{"compound": "La2CoZn8", "space_group": "P4/mmm", "method": "PBE", "average volume per atom [Å^3/atom]": 20.6}
{"compound": "In2B2N3As", "space_group": "Pmm2", "method": "PET-OMat-S (machine-learned potential)", "average volume per atom [Å^3/atom]": 14.0}
{"compound": "HgZnS2", "space_group": "No. 8", "system": "uniaxial strain ∥ [010]: -1.5%", "method": "Stillinger-Weber (force field)", "average volume per atom [Å^3/atom]": 22.3}
{"compound": "ScAl3C3", "space_group": "No. 194", "system": "(0001) biaxial strain, ε = +2.25%", "experiment": "unstrained ScAl3C3 (P63/mmc): volume 11.68 Å³/atom (diffraction)", "method": "LDA", "average volume per atom [Å^3/atom]": 11.7}
{"compound": "rock-salt InN", "space_group": "Fm-3m", "system": "at 3 GPa", "experiment": "InN (P63mc) at ambient pressure: volume 15.39 Å³/atom (diffraction)", "method": "GFN1-xTB (tight binding)", "average volume per atom [Å^3/atom]": 14.0}
{"compound": "Si3GeSn2", "space_group": "No. 8", "method": "PBE", "average volume per atom [Å^3/atom]": 25.5}
{"compound": "NiSnSe", "space_group": "No. 198", "system": "(111) biaxial strain, ε = -2%", "method": "PET-MAD-S 1.6 (machine-learned potential)", "average volume per atom [Å^3/atom]": 18.1}
{"compound": "GeWO5", "space_group": "No. 107", "method": "MACE-MPA-0 (machine-learned potential)", "average volume per atom [Å^3/atom]": 16.7}
{"compound": "MgCd2ZnSe4", "space_group": "No. 1", "method": "r²SCAN", "average volume per atom [Å^3/atom]": 26.6}
{"compound": "Si4GeC3", "space_group": "No. 215", "system": "uniaxial strain ∥ [111]: -2%", "method": "PW91", "average volume per atom [Å^3/atom]": 12.9}
{"compound": "VSi2C2Sn", "space_group": "P3m1", "method": "MACE-MPA-0 (machine-learned potential)", "average volume per atom [Å^3/atom]": 14.8}
{"compound": "MoSeTe", "space_group": "P3m1", "method": "rev-vdW-DF2", "average volume per atom [Å^3/atom]": 22.8}
{"compound": "Ta2Nb2WC5", "space_group": "No. 166", "system": "(0001) biaxial strain, ε = -1%", "method": "PET-MAD-S 1.6 (machine-learned potential)", "average volume per atom [Å^3/atom]": 10.9}
{"compound": "MgGeN2", "space_group": "R3m", "system": "+1.5% biaxial strain in the (0001) plane", "method": "PET-OMat-S (machine-learned potential)", "average volume per atom [Å^3/atom]": 12.6}
{"compound": "fcc Al", "system": "face-centered cubic starting structure", "experiment": "volume 16.60 Å³/atom (diffraction)", "method": "revPBE+D3(BJ)", "average volume per atom [Å^3/atom]": 15.4}
{"compound": "rock-salt SnSe", "space_group": "No. 225", "experiment": "volume 27.27 Å³/atom (diffraction)", "method": "PBE", "average volume per atom [Å^3/atom]": 27.7}
{"compound": "TiSiC2", "space_group": "No. 8", "system": "pressurized to 1.5 GPa", "method": "MACE-MPA-0 (machine-learned potential)", "average volume per atom [Å^3/atom]": 11.6}
{"compound": "fluorite-type PtAl2", "space_group": "No. 225", "system": "(001) biaxial strain, ε = -2%", "experiment": "unstrained PtAl2 (Fm-3m): volume 17.20 Å³/atom (diffraction)", "method": "PBE", "average volume per atom [Å^3/atom]": 17.3}
{"compound": "NaTaS3", "space_group": "No. 161", "method": "PBE", "average volume per atom [Å^3/atom]": 21.6}
{"compound": "Zn5HgTe6", "space_group": "No. 156", "method": "LDA", "average volume per atom [Å^3/atom]": 27.7}
{"compound": "LaAl3C3", "space_group": "No. 194", "system": "(0001) biaxial strain, ε = +2.4%", "method": "SevenNet-0 (machine-learned potential)", "average volume per atom [Å^3/atom]": 13.8}
{"compound": "PbSrZr2O6", "space_group": "No. 25", "method": "PBE", "average volume per atom [Å^3/atom]": 14.8}
{"compound": "CdZn2SSe2", "space_group": "No. 8", "system": "uniaxial strain ∥ [100]: +0.5%", "method": "PBEsol", "average volume per atom [Å^3/atom]": 23.5}
{"compound": "cubic Laves phase CaPd2", "system": "pressurized to 8 GPa", "method": "revTPSS", "average volume per atom [Å^3/atom]": 17.4}